First-principles data

With GGA-PBEsol, we obtain for GeSi2N4 (Cc) (-2.25% biaxial strain in the (001) plane) a computed bandgap of 3.51 eV.

Calculations on monoclinic HfO2 (P21/c) (at 9 GPa) with GW (G0W0 from PBE) yield a computed bandgap of 6.06 eV. When HfO2 (monoclinic, P21/c) at ambient pressure is measured, the band gap is 5.8 eV.

Calculations on GaAl2N3 (Cm) (under biaxial strain of -1.5% in the (010) plane) with HSE06@PBE yield a computed bandgap of 4.82 eV. In experiments on GaAl2N3 (alloy, P63mc), the band gap is 4.87 eV (film, optical transmittance and reflectance).

Calculations on a sheet of WMo3S8 (uniaxial ε = +4.5% along the shortest lattice translation) with HSE06@PBE yield a computed bandgap of 1.83 eV.

Calculations on stannic sulfide (Fd-3m) with GGA-PBEsol yield a computed bandgap of 1.12 eV. When SnS2 (CdI2 type, P-3m1) is measured, the band gap is 2.22 eV (single crystal, 300 K, indirect, allowed transitions, optical absorption).

With HSE06, we obtain for LaTiNO2 (Pmma) a computed bandgap of 1.77 eV.

Calculations on YIn5N6 (P2/m) (in the unit cell of YSc5N6) with HSE06 yield a computed bandgap of 1.75 eV.

Calculations on YSc2In2N5 (Imm2) with LDA yield a computed bandgap of 0.91 eV.

Calculations on LaAgO2 (R-3m) with PBEsol+D3(BJ)+U yield a computed bandgap of 2.82 eV.

Calculations on Y2ScNbO7 (Cm) (under biaxial strain of +2.4% in the (010) plane) with HSE06 yield a computed bandgap of 5.65 eV.

Calculations on hexagonal lanthanum trichloride (under biaxial strain of -2.4% in the (0001) plane) with GW (G0W0 from PBE) yield a computed bandgap of 7.16 eV. Experimentally, unstrained LaCl3 (P63/m) has a band gap of 7.0 eV.

Calculations on AlBNAs (R3m) (at 0.5 GPa) with rev-vdW-DF2 yield a computed bandgap of 0.00 eV.